Computed values

According to hybrid DFT (HSE06), trigonal Ni5PdIn9 in P31m has a calculated band gap of 0.00 eV.

As measured, Cu (fcc, Fm-3m) has a Debye temperature of 315 K (298 K). At the PET-MAD-S 1.6 (machine-learned potential) level, hcp copper shows an elastic Debye temperature of 341.1 K.

According to PET-OMat-S (machine-learned potential), tetragonal TiNi2Ga in P4/mmm has a lowest optical phonon at the zone centre (negative if imaginary) of 133.6 cm⁻¹.

At the hybrid DFT (HSE06) level, cubic KBa2O6I in Fm-3m shows a calculated smallest direct gap of 5.085 eV.

At the DFT-LDA level, trigonal WSn2S2Se4 in P3m1 (at 3 GPa) shows a density of states within about 0.2 eV of the Fermi level of 0.191 states/eV per atom.

Experimentally, unstrained MgAl2O4 (Fd-3m) has a volume of 9.45 Å³/atom (diffraction). At the rigid-ion Morse (force field) level, normal spinel magnesium aluminum oxide (+0.75% [111] uniaxial strain) shows a volume of 9.4 Å³ per atom.

At the rev-vdW-DF2 level, trigonal InSiTe3 in P-31m (ε_biax = +0.5% in the (0001) plane) shows a volume of 31.4 Å³ per atom.

At the OFR2 level, monoclinic Cr5NiTe8 in P2/m shows a magnetic moment of 1.20 μB per atom.

At the DFT (PBEsol) level, CdSbS2Cl in C2/m shows an electron effective mass of 0.36 electron masses.

According to r2SCAN+rVV10, rhombohedral AlBi2Se4 in R-3m has a density of 7.184 g/cm³, a mean distance to the nearest neighbour of 2.727 Å, a lattice constant a of 3.806 Å, a lattice constant c of 42.05 Å and a mean distance from the Al site to its 6 nearest neighbours of 2.594 Å.

At the B3LYP level, orthorhombic ordered Cd0.2Hg0.6Mg0.2Se in Imm2 (at 1.5 GPa) shows a calculated band gap of 1.01 eV.

At the DFT (PBEsol) level, tetragonal Sr3TiGeO7 in I4mm shows a formation energy of -2.84 eV per atom.

According to r2SCAN+D3(BJ), n-decane (C10H22) (at 2 GPa) has a calculated band gap of 7.09 eV.

At the r2SCAN+SOC level, pyrochlore lead metastannate (at 4 GPa) shows a density of states within about 0.4 eV of the Fermi level of 0.538 states/eV per atom.

Experimentally, unstrained MnPd (P4/mmm) has a band gap of 0 eV (metallic, no gap). At the WC level, B2 MnPd ((001) biaxial strain, ε_∥ = +2.4%, ε_⊥ = 0) (remark: not the ground state) shows a calculated band gap of 0.00 eV.

According to hybrid DFT (HSE06), tetragonal ordered Sr0.5Ca0.5Co2As2 in I422 has a density of states within about 0.2 eV of the Fermi level of 0.259 states/eV per atom.

According to GW (G0W0 from r2SCAN), triclinic C10H16N2O8Pd in P1 (at 1.5 GPa) has a calculated band gap of 5.42 eV.

At the DFT (r2SCAN) level, NiAs-type chromium monosulfide in P6_3/mmc (using the TiS cell parameters) shows a magnetic moment of 1.79 μB per atom.

At the SevenNet-l3i5 (machine-learned potential) level, orthorhombic Sr6ZnGa in Cmmm shows a shear modulus (Hill average) of 11.04 GPa, a Young's modulus (Hill average) of 27.30 GPa, a Poisson's ratio (Hill average) of 0.237, a longitudinal speed of sound in a polycrystal of 3.180 km/s, a transverse speed of sound in a polycrystal of 1.867 km/s and an elastic Debye temperature of 175.4 K.

According to DFT (r2SCAN), hexagonal Zr2FeIn3 in P6_3/mmc (using the Zr2FeAl3 cell parameters) has a calculated band gap of 0.00 eV.

At the PBEsol0 level, cubic Ti6In2O in Fm-3m (remark: doubtful) shows a calculated smallest direct gap of 1.097 eV.

According to rev-vdW-DF2, monoclinic PbHg2S2Se in C2 has an electron effective mass of 0.48 electron masses.

At the DFT (PBEsol) level, Hf2RhCu3Al2 in P3m1 shows a density of states within about 0.2 eV of the Fermi level of 0.503 states/eV per atom.

According to DFT (r2SCAN), scheelite-type BaMoO4 in I41/a (-1.5% biaxial strain in the (001) plane) has an energy relative to the unstrained cell of 2.895 meV/atom and a mean in-plane stress, positive in tension of -1.701 GPa.